Calculated properties

When CoWHf (space group Imma) is calculated with a learned potential, at 300 K with vibrations, on a structure that the potential relaxed and DFT didn't, the MLIP atomic volume at room temperature with phonon contributions is 15.97 Å3/atom.

In experiments on Al2O3 (R-3c), the volume is 8.53 Å³/atom (diffraction). We ran a learned potential, at 300 K with vibrations, on a structure that the potential relaxed and DFT didn't on alumina (space group C2/m) and found that its MLIP atomic volume at room temperature with phonon contributions is 9.36 Å3/atom.

We ran a learned potential, at 300 K with vibrations, on a structure that the potential relaxed and DFT didn't on Ga<sub>5</sub>Mn<sub>13</sub>Cu<sub>6</sub>Te<sub>24</sub> (space group C222) and found that its MLIP atomic volume at room temperature with phonon contributions is 29.62 Å3/atom.

We ran a learned potential, at 300 K with vibrations, on a structure that the potential relaxed and DFT didn't on Os<sub>6</sub>Ba<sub>4</sub>O<sub>19</sub> (space group I23) and found that its MLIP atomic volume at room temperature with phonon contributions is 14.02 Å3/atom.